Calculated properties

| Formula | Space group | System | Functional | Remark | Result | observed |
|---|---|---|---|---|---|---|
| VMnRuCo | F-43m | - | r2SCAN | - | density of states within about 0.2 eV of the Fermi energy 0.322 states/eV per atom; ⟨v$_{F}$⟩ 2.900 10⁵ m/s; DOS spin polarization near E$_{F}$ 39.76 %; largest local spin magnetic moment μ$_{spin}$ 3.595 μ_B | - |
| GaAgFr<sub>2</sub>F<sub>6</sub> | Fm-3m, cubic | Pb<sub>Ga</sub> center, substituted fraction x = 1/4 | EV93 | doubtful: the moment doesn't fit the electron count, so bands are partly filled on this k-mesh | cell spin magnetic moment 0.743 μ_B; largest local spin magnetic moment μ$_{spin}$ 0.111 μ_B | - |
| orthorhombic antimony triselenide | Pnma | - | r2SCAN+rVV10 | - | theoretical minimum direct band gap 1.012 eV | smallest direct gap = 1.17 eV (orthorhombic, 298 K) |
| Ga5Al3AsSb7 | Pmm2 | Cd substituting for Al (site 2 of 3), 1 in 6 | HSE06 | - | theoretical widest band gap in the vicinity of the Fermi level 0.601 eV; theoretical energy of the lowest unoccupied state relative to the highest occupied state 0.000 eV | - |
| Au$_{5}$Cu$_{4}$ intermetallic | I4/mmm | - | PBEsol | - | density of states within about 0.4 eV of the Fermi energy 0.278 states/eV per atom | - |
| Hf$_{2}$NiAl$_{3}$ intermetallic | P6$_{3}$/mmc | neutral missing nickel atom, 36-atom cell, from the pure elements | AM05 | doubtful: it includes the strain energy of another functional's geometry | E$_{form}$ 2.9 eV | - |
| Cd$_{2}$SSe | P$\bar{4}$m2 | - | Stillinger-Weber (force field) | - | atomic volume 26 Å³ per atom | - |
| ZnBi2F8 | C2/m | - | HISS | - | theoretical minimum direct band gap 6.920 eV; directionally averaged hole effective mass (harmonic mean) 1.504 m₀ | - |
| antiperovskite CLa$_{3}$Pb | - | - | HSE06 | - | density of states within about 0.4 eV of the Fermi energy 0.432 states/eV per atom | - |
| TaIr intermetallic | Pmma | substitutional tungsten on the iridium site (site 1 of 2), 1 in 12 | HISS | - | density of states within about 0.4 eV of the Fermi energy 0.522 states/eV per atom | - |
| AlB2-type YB2 | P6/mmm | W substituting for Y, 1 in 18 | HSE12 | - | density of states within about 0.4 eV of the Fermi energy 0.201 states/eV per atom | - |
| tantalum titanium carbide TaTi$_{4}$C$_{5}$ | I4/m | - | PBEsol | - | atomic volume 10 Å³ per atom | - |
| SrAuGa$_{2}$Sn intermetallic | Imm2 | - | LDA | doubtful: it includes the strain energy of another functional's geometry | formation energy per atom -0.6 eV/atom | - |
| B11 AuTi | - | (100) face, 6.6 Å film | MS-B86bl | doubtful: it includes the strain energy of another functional's geometry | specific surface energy 2.0 J m-2 | - |
| LaPdGaAl$_{2}$ intermetallic | Imm2 | - | PET-MAD-S 1.6 (machine-learned potential) | - | bulk elastic modulus 76 GPa | - |
| barium yttrium oxide Ba$_{3}$Y$_{4}$O$_{9}$ | R3 | substitutional potassium on the yttrium site (site 2 of 4), 1 in 8 | PBEsol | - | a-axis length 6.101 angstrom; length of lattice vector c 25.48 angstrom; average of the 6 shortest interatomic distances from the doping site 2.703 angstrom; relative change in volume per atom 2.842 % | - |
| Ti3C2Si | P63/mmc | Na substituting for Si, 1 in 8 | SG4 | doubtful: it includes the strain energy of another functional's geometry | substitutional energy 3.4 eV | - |
| Cu2ZnSnS4 | I-4 | Si substituting for Zn, 1 in 4 | HSE06 | doubtful | theoretical widest band gap in the vicinity of the Fermi level 0.810 eV | - |
| PbZrO3 | R-3c | - | r2SCAN | - | atomic volume 14 Å³ per atom | PbZrO3 (Pbam): volume = 14.27 Å³/atom (100 K, diffraction) |
| TiSi2-type Al$_{2}$Ru | - | (010) face, 8.0 Å film | PBEsol | - | theoretical band-gap energy 0.0 eV | bulk Al2Ru (Fddd): band gap = 0.3 eV (polycrystal, 95% dense, Arrhenius fit of resistivity above 500 K) |
| Ti$_{4}$Ni$_{5}$Ag$_{3}$Al$_{4}$ intermetallic | P$\bar{4}$3m | - | vdW-DF2 | - | formation energy per atom -0.3 eV/atom | - |
| Cd$_{3}$MgSTe$_{3}$ | R3m | - | PBEsol | - | C13 29.84 GPa; C33 70.63 GPa; C44 11.23 GPa; Poisson's ratio (Voigt–Reuss–Hill average) 0.356; longitudinal sound velocity v$_{l}$ (polycrystalline) 3.445 km/s; S-wave velocity of the polycrystalline material 1.627 km/s | - |
| Sc2N | R-3m | (11-20) surface, 8.0 Å film | r2SCAN | - | specific surface energy 1.8 J m-2 | - |
| ZrTi$_{2}$Pt$_{9}$ intermetallic | P4/mmm | - | TM | doubtful: the average over energy may be far from the value at the Fermi level itself, and can even change the other way | density of states within about 0.4 eV of the Fermi energy 0.552 states/eV per atom | - |